| Compound | Symmetry | System | experiment | Theory | Volume [Å³/atom] |
|---|---|---|---|---|---|
| wurtzite GaN | - | - | volume 11.52 Å³/atom (diffraction) | PBEsol | 11.4 |
| monoclinic Ba2Mg4Se5S | C2 | - | - | PBEsol | 25.2 |
| rhombohedral CaMgAsCl | R-3m | under an applied pressure of 3 GPa | - | LDA | 21.5 |
| orthorhombic InAl2N3 | Imm2 | - | - | PET-OMat-S (machine-learned potential) | 12.2 |
| monoclinic Ti2TaW5 | C2/m | - | - | SevenNet-l3i5 (machine-learned potential) | 16.3 |
| ZrTiSnS6 | P3m1 | -1% uniaxial strain along [11-20] | - | HSE06+D3(BJ) | 20.3 |
| L12 Pd3Sn | Pm-3m | +1.2% biaxial strain in the (001) plane | unstrained Pd3Sn (Pm-3m): volume 15.61 Å³/atom (diffraction) | vdW-DF2 | 18.5 |
| rhombohedral W2NiAl3 | R-3m | -1.5% uniaxial strain parallel to [0001] | - | CHGNet 0.3.0 (machine-learned potential) | 14.1 |